Calculated properties

In4PAsSb2 (space group P-4m2, #115) | r2SCAN | formation energy: -0.27 eV/atom
Cu2NiI4 (space group I-42m) | r2SCAN | formation energy: -0.33 eV/atom
Cd6Si2N (space group Fm-3m, #225) | PET-OMAD-S (machine-learned potential) | formation energy: 0.41 eV/atom
Sc2ZrN (space group Immm) | r2SCAN | formation energy: -1.02 eV/atom
tungsten sulfide WS3 (space group P4/nmm, #129) | HSE06 (remark: doubtful: it relaxed to a cell whose proportions differ from the given one's by over 8%) | formation energy: -0.03 eV/atom
chromium silver selenide CrAgSe4 (space group P2/m, #10) | PBEsol | formation energy: -0.20 eV/atom
PtZn2Ge (space group P63/mmc) | PBEsol | formation energy: -0.27 eV/atom
NaNbTe2 (space group P-6m2) | PBEsol | formation energy: -0.62 eV/atom
MgHe2TiF6 (space group Fm-3m, #225) | r²SCAN+D3(BJ) | formation energy: -3.00 eV/atom
InAl3As3Sb (space group P3m1) | r2SCAN | formation energy: -0.44 eV/atom
α-RbN3 (space group I4/mcm, #140) | r²SCAN+D3(BJ) | formation energy: -0.23 eV/atom; vs lab value: formation enthalpy = -3.766 kJ/mol (298.15 K, National Bureau of Standards evaluation of thermochemical measurements)
AgBS2 (space group C2/c) | LDA | formation energy: -0.31 eV/atom